Computed values

HSE06+D3 predicts that osmium digermanide in C2/m has a computed VBM–CBM gap of 0.2 eV.
DFT (PBEsol) gives europium oxysulfate in C2/c a formation energy of -2.5 eV/atom.
vdW-DF2, Reuss's bound, as under hydrostatic pressure predicts that TbPO4 in I41/amd has a bulk modulus B of 130 GPa.
Experimentally, GeO2 (P3121) has a = 4.98 Å (quartz). rVV10 predicts that α-quartz germanium dioxide has an a of 4.984 Å and a lattice parameter c of 5.750 Å.
As measured, AlO(OH) (Pnma) has a formation enthalpy of -238.4 kcal/mol, or -2.585 eV/atom (diaspore). SCAN predicts that diaspore (aluminum oxyhydroxide) in Pnma has a formation energy of -2.5 eV/atom.
r2SCANh gives scheelite lithium gadolinium fluoride an elastic constant C33 of 164 GPa, an elastic constant C44 of 39.3 GPa and an elastic constant C66 of 25.5 GPa.
As measured, BaF2 (Fm-3m) has a band gap of 10.5 eV. hybrid DFT (HSE06) predicts that cubic barium fluoride has a computed VBM–CBM gap of 8.7 eV.
In experiments on ZnS (F-43m), the highest zone-centre phonon is 277 cm⁻¹ (Raman scattering at room temperature). AM05 gives zinc-blende ZnS in F-43m (remark: without LO-TO splitting) an ω_max(Γ) of 273 cm⁻¹.